Simulation summary

At the HISS level, Ta6W5Nb (Immm, No. 71) (biaxially strained by -0.5% in the (001) plane) shows a calculated VBM–CBM gap of 0.00 eV.
At the HSE06 hybrid DFT level, Na3Ba2SrAsSb2 (Amm2, No. 38) shows a calculated VBM–CBM gap of 1.42 eV.
According to PET-OMat-S (machine-learned potential), SnSeO5 (C2/c, No. 15) (remark: without LO-TO splitting) has a highest phonon wavenumber at q = 0 (without LO–TO splitting) of 849 cm-1.
According to rev-vdW-DF2, Sb2Te3 (R-3m) has a volume of 31.9 Å^3/atom.
According to PET-OMAD-S (machine-learned potential), SrY2Te4 (P2/m, No. 10) (remark: without LO-TO splitting) has a highest phonon wavenumber at q = 0 (without LO–TO splitting) of 188 cm-1.
At the HSE06 hybrid DFT level, Mg2SiS4 (P-3m1, No. 164) shows a calculated VBM–CBM gap of 3.36 eV.
At the r2SCAN meta-GGA level, InGa3PBi3 (Pmm2, No. 25) shows a density of electronic states g(E) within roughly 0.2 eV on either side of the Fermi level of 0.096 states/eV per atom.
According to HSE06 hybrid DFT, Al3Ga (Pm-3m, No. 221) has a Poisson's ratio (Hill) of 0.427, a longitudinal sound speed in the polycrystalline material of 4.832 km/s, a transverse sound velocity v_t of the polycrystalline aggregate of 1.723 km/s and a θ_D^el of 228.6 K.
At the HSE06 hybrid DFT level, Nb5CN4 (R-3m, No. 166) (at 10 GPa) shows a calculated VBM–CBM gap of 0.00 eV.
At the DFT (PBEsol) level, Cr3Rh13 (Amm2) shows a calculated VBM–CBM gap of 0.00 eV.
According to HSE06 hybrid DFT, Hf3Sn (Pm-3m, No. 221) has a calculated VBM–CBM gap of 0.00 eV.
According to r2SCAN+D3(BJ)+SOC, A15 V3Pd (Pm-3n) (+0.5% uniaxial strain along [111]) has a volume of 13.4 Å^3/atom. In the lab, unstrained V3Pd (Pm-3n) shows a volume of 14.07 Å³/atom (diffraction).
At the DFT-LDA level, Ti3PtS8 (P-3m1, No. 164) shows a density of electronic states g(E) within roughly 0.4 eV on either side of the Fermi level of 0.252 states/eV per atom.
At the r2SCAN meta-GGA level, Ni2InSn2 (P3m1) shows a mass density of 8.622 g/cm³, an average distance from each atom to its closest neighbor of 2.659 Å, a unit-cell edge length a of 4.404 Å, a c-axis length of 5.385 Å and an average nearest-neighbor distance at the 11-coordinate In site of 2.916 Å.
According to r2SCAN+SOC, InMn2Rh3 (P4/mmm, No. 123) has a net spin moment of 1.49 Bohr magnetons per atom.
According to r2SCAN meta-GGA, PbMg2S3 (P3m1, No. 156) has a formation enthalpy of -1.21 eV atom⁻¹.